Simulation summary

With HSE06 with spin-orbit coupling, we obtain for trigonal Pb2CdS3 (P-3m1) a difference between the direct and fundamental band gaps (HSE06+SOC) of 0.00 eV and a HSE06 energy gap without minus with spin-orbit interaction of 0.33 eV.

With DFT (r2SCAN), we obtain for orthorhombic Li2Cu (Fmmm) a mean atomic volume of 15.8 Å³ per atom.

Calculations on the (110) facet of tetragonal Sr9HO8 (I4/mmm) with r2SCAN+rVV10 yield a workfunction of 3.04 eV.

With r2SCAN+rVV10, we obtain for the (112) facet of tetragonal ZnGaAl2 (P4/mmm) a surface energy σ of 0.97 J/m².

Calculations on orthorhombic YB2C2 (Pbam) with DFT (PBEsol) yield a modulus of rigidity of 148 GPa and an elastic modulus of 351 GPa. Experimentally, YB2C2 (P4/mbm) has a shear modulus of 87 GPa (polycrystal) and a Young's modulus of 207 GPa (polycrystal).

With DFT (r2SCAN), we obtain for chalcopyrite ZnSnN2 a B_0 of 152 GPa.

Calculations on cubic IrPS (P213) with hybrid DFT (HSE06) yield a calculated min. direct gap of 3.19 eV and a calculated electronic band gap E_g with SOC included of 2.62 eV.

Calculations on orthorhombic ReIrSi3 (Pbcn) with hybrid DFT (HSE06) yield a calculated min. direct gap of 1.10 eV.

With r2SCAN+rVV10, we obtain for trigonal Lu2ZnS4 (P3m1) a density of 5.80 g/cc, an energy above the convex hull of competing phases of 23 meV/atom and a cohesive energy of the solid of 5.23 eV atom⁻¹.

Calculations on the (213) facet of tetragonal RuAl3 (I4/mmm) with DFT (r2SCAN) yield a workfunction of 4.23 eV.

With r2SCAN's harmonic phonons, we obtain for orthorhombic SrBiO2I (Cmcm) a band-gap ZPR (fixed lattice, r2SCAN phonons) of -298 meV and a ΔE_g(300 K) at fixed lattice parameters with r2SCAN phonons of -386 meV.

With r2SCAN+DMFT at 600 K with a fixed double counting, we obtain for triclinic Mg2Fe3Si3N8 (P1) (double counting: fixed, bands: r2scan, kelvin: 600) a relative resistivity variation (assumed scattering rate 1/τ → 0.1/τ) of 17 %, a DMFT power factor in the paramagnetic state at 600 K of 0.2 μW/(cm K²) and a κ_e(600 K) from paramagnetic DMFT of 0.9 W/(m K).

With r2SCAN, from the Fermi surface, we obtain for trigonal Mg2AgB3 (P-3m1) a ⟨ω_p⟩ of 4.85 eV.

Calculations on Fe2CoPt (Fm-3m) with DFT (r2SCAN) yield a ΔE_f of -0.17 eV atom⁻¹.

With DFT (r2SCAN), we obtain for monoclinic Ga8Sn2O15 (C2/c) a mean atomic volume of 10.5 Å³ per atom.

Calculations on hexagonal Sc2Tc3Al (P63/mmc) with DFT (r2SCAN) yield a modulus of rigidity of 55 GPa and an elastic modulus of 150 GPa.

With Boltzmann equation in r2SCAN, we obtain for trigonal Tl2MgNiAl10F36 (P3m1) a fraction of the phonon thermal conductivity carried by interband tunneling at room temperature (r2SCAN BTE) of 35.05 % and a mean relative phonon linewidth at room temperature (r2SCAN) of 2.2 %.

Calculations on triclinic La4Be5B11O27F (P1) with r2SCAN+rVV10 yield a ΔE_f of -3.08 eV atom⁻¹.

With Boltzmann equation in PET-OMat, on a structure that the potential relaxed and DFT didn't, we obtain for tetragonal CuHg3O4 (P-4) (temperature: 300) a coherence fraction κ_C/κ_L at room temperature (MLIP, BTE) of 47.00 %, a relative contribution of four-phonon processes to the scattering of heat-carrying modes at room temperature, from the Boltzmann transport equation with a machine-learned potential of 19.0 %, a mean free path above which phonons carry half of the heat at room temperature (Boltzmann transport, machine-learned potential) of 4.6 nm, a BTE-calculated a-axis lattice thermal conductivity κ_L at room temperature using a machine learning potential (MLP) of 0.96 W/(m K), a MLIP-BTE κ_l ∥ b at room temperature of 0.96 W/(m K) and a lattice thermal conductivity κ_L in the c direction at room temperature from the phonon BTE with a machine learning interatomic potential of 0.60 W/(m K).

Calculations on tetragonal Ru4AlSi3 (P4/mmm) with DFT (r2SCAN) yield a ΔE_f of -0.73 eV atom⁻¹.

Calculations on cubic La3Cu3Bi2Sb2 (I213) with r2SCAN+rVV10 yield a mean atomic volume of 24.5 Å³ per atom.

Calculations on monoclinic Te8S (C2) (temperature: 300) with derived from AMSET without the carriers' screening of phonons (r2SCAN's bands fitted to HSE06's, with spin-orbit coupling), and from the phonons' Boltzmann equation (r2SCAN+rVV10) yield a dimensionless figure of merit at 900 K, optimised over electron concentration, with the phonon thermal conductivity scaled from 300 K of 2.22.

With DFT (r2SCAN), we obtain for cubic Co2GaAl (Fm-3m) a largest atom-resolved magnetic moment of 0.70 μ_B, a μ_0M_s of 0.00 T, a magnitude of the spin polarization at the Fermi level of 0.00 % and an energy of the lowest non-ferromagnetic order relative to the ferromagnetic state of -32 meV per magnetic atom.

Calculations on rhombohedral CoAlO3 (R3c) with r2SCAN, Reuss's bound at 300 K yield a r2SCAN Reuss-averaged bulk modulus at room temperature of 254.5 GPa.